ErCuAs2 (P4/nmm): theory against experiment

Volume: calculated: r2SCAN meta-GGA 18.22 Å³/atom; r2SCAN+rVV10 17.99 Å³/atom | measured: 18.30 Å³/atom (293 K, diffraction)